DFT results

Crystal; Space group; System; observed; Functional; Result
triclinic BiSb2GaTe6; P1; freestanding sheet, 1 layer; -; rVV10; theoretical minimum direct band gap 0.953 eV
monoclinic ordered WSe1.5Te0.5; P2/m; -; -; r2SCAN+D3(BJ)-ATM; theoretical minimum direct band gap 1.262 eV
CaBiO2I; Cmcm; (110) surface, 20.9 Å film; -; HSE06; theoretical minimum direct band gap 3.940 eV
hexagonal LaFI2; P6_3/mmc; freestanding sheet, 1 layer; -; rev-vdW-DF2; theoretical minimum direct band gap 2.623 eV
monoclinic SnSSe; C2/c; freestanding sheet, 1 layer; -; HISS; "theoretical minimum direct band gap 2.316 eV; hole effective mass (harmonic mean over directions) 0.567 m_e"
orthorhombic BiSF; Pnma; freestanding sheet, 3 layers; -; vdW-DF2; theoretical minimum direct band gap 1.863 eV
orthorhombic BaMgF4(010); Cmcm; 7.2 Å film; bulk BaMgF4 (Cmc21): optical gap = 9.5 eV (absorption onset from transmission and excitation spectra); HISS+SOC; theoretical minimum direct band gap 9.639 eV
rhombohedral CuAlF6(11-20); R-3; 4.8 Å film; -; HSE06; "theoretical minimum direct band gap 2.445 eV; maximum spin magnetic moment on a single atom 0.003 μ_B"
cubic Cs2GeBr6(110); Fm-3m; 11.3 Å film; -; HSE03; theoretical minimum direct band gap 2.026 eV
monoclinic Cd3SeTe2(010); Cc; 6.7 Å film; -; HSE06; theoretical minimum direct band gap 2.172 eV
triclinic C3NH5Br; P-1; -; -; HSE06+D3; theoretical minimum direct band gap 4.938 eV
monoclinic AgGaTe2; P2_1/c; -; AgGaTe2 (chalcopyrite, I-42d): band gap = 1.32 eV (300 K); LDA; theoretical minimum direct band gap 0.297 eV